Formula & Space group & Case & Functional & Remark & Result & measured \\
\hline
CaCu$_{3}$O$_{4}$ & Cmmm & - & r2SCAN+rVV10 & - & maximum local spin moment 0.573 μB & - \\
gadolinium ditelluride (GdTe$_{2}$) & P4/nmm & - & PBEsol+SOC & - & maximum local spin moment 6.671 μB; maximum absolute local orbital moment 0.198 μB & - \\
CoCNO$_{2}$H$_{5}$Cl$_{2}$ & C2/c & - & rMGGAC & - & maximum local spin moment 2.726 μB & - \\
holmium phosphate (HoPO$_{4}$) & I4$_{1}$/amd & (110) surface, 4.9 Å thin film & r2SCAN+SOC & - & maximum local spin moment 3.810 μB & - \\
MgMnF4 & P21/c & - & LDA & - & maximum local spin moment 4.848 μB & - \\
Cr$_{2}$MnO$_{8}$ & P-3 & - & HSE06 & - & maximum local spin moment 2.666 μB & - \\
O$_{7}$Ti$_{2}$V$_{2}$ & P-1 & (010) surface, 15.0 Å thin film & SCAN+rVV10 & - & maximum local spin moment 1.870 μB & - \\
TiMnO4 & I-4m2 & - & rSCAN & - & maximum local spin moment 2.828 μB & - \\
Ag$_{3}$MnO$_{8}$P$_{2}$ & P-1 & - & r2SCAN+rVV10 & - & maximum local spin moment 3.445 μB & - \\
MnPdO4 & P-1 & - & PBEsol & - & maximum local spin moment 2.258 μB & - \\
CuF$_{12}$V$_{2}$ & P-1 & - & r2SCAN+D3(BJ)-ATM & - & maximum local spin moment 0.797 μB & - \\
cubic spinel copper chromite & - & - & HSE06 & doubtful & maximum local spin moment 2.867 μB & CuCr2O4 (Fddd): ordered moment = 2.61 μB (for Cr, 2 K, neutron powder diffraction) \\
NiTcBr6 & P-31m & neutral Br interstitial, 24-atom cell & r2SCAN+rVV10 & doubtful: the run may have ended in a false, metastable or unconverged electronic or spin state & maximum local spin moment 1.453 μB & - \\
cesium manganese bromide (CsMnBr$_{3}$) & P6$_{3}$/mmc & (10-10) surface, 6.5 Å thin film & PBEsol & not the ground state & maximum local spin moment 4.450 μB & - \\
O$_{4}$TiV & P2$_{1}$/m & (010) surface, 7.3 Å thin film & HISS & - & maximum local spin moment 1.546 μB & - \\
AgBrCl$_{5}$KRe & P1 & - & TM & - & maximum local spin moment 2.320 μB & - \\
high-pressure clinoenstatite (MgSiO3) & C2/c & Nb substituting for Si, 1 in 8 & r²SCAN & doubtful: two programs disagree under PBEsol & maximum local spin moment 0.456 μB & - \\
iron(II) tantalate (FeTa$_{2}$O$_{6}$) & C2/m & - & PBEsol & - & maximum local spin moment 3.555 μB & FeTa2O6 (P42/mnm): ordered moment = 4.08 μB (for Fe) \\
CrPS$_{3}$Te & C2/m & nanosheet, 2-layer slab & HISS & - & maximum local spin moment 3.042 μB & - \\
CuTa2O6 & P-1 & - & SCAN0 & - & maximum local spin moment 0.805 μB & - \\
Br$_{6}$CsFrMn$_{2}$ & P-6m2 & - & MS1 & not the ground state & maximum local spin moment 4.497 μB & - \\
CaCl$_{6}$CsMn & C2 & (100) surface, 10.4 Å thin film & LDA & - & maximum local spin moment 3.715 μB & - \\
niobium oxytriiodide (NbOI$_{3}$) & C2 & Mo dopant on a Nb site, 1/6 substitution & HISS & doubtful: the result may have an error that comes from the set-up or the analysis & maximum local spin moment 0.529 μB & - \\
strontium iodide (SrI$_{2}$) & Pbca & Te dopant on an I site (3-fold site), 1/16 substitution & B1WC & doubtful: differences from other cells or methods may come from unequal k-meshes, smearings or other settings & maximum local spin moment 0.562 μB & - \\